| Formula | Space group | System | observed | Method | Remark | Calculated band-gap energy [eV] |
|---|---|---|---|---|---|---|
| Al₂NP | P3m1 | - | - | hybrid DFT (HSE06) | - | 0.66 |
| Ga₂SeTe₂ | Imm2 | - | Ga2SeTe2 (defect zincblende, vacancies without long-range order, F-43m): band gap 1.27 eV (optical transmission and reflectance) | LC-ωPBE | - | 6.56 |
| L21 NbRu₂Al | - | +1.6% uniaxial strain along [001], other dimensions held | - | DFT (PBEsol) | - | 0.00 |
| CaMgAsN₃ | P2₁ | - | - | DD-RSH-CAM | - | 4.87 |
| Re₉C₂N | P6̄2m | - | - | r²SCAN+rVV10 | - | 0.00 |
| Cs₂GeP₂ | Ibam | -3.6% biaxial strain in the (100) plane, other dimensions held | - | DFT (LDA) | - | 0.90 |
| InAl₃N₂P₂ | P3m1 | - | - | MS0 | - | 0.15 |
| MgAs2P2 | P21/c | - | - | AM05 | doubtful: the gap is so narrow that the bands may be crossed or inverted | 0.08 |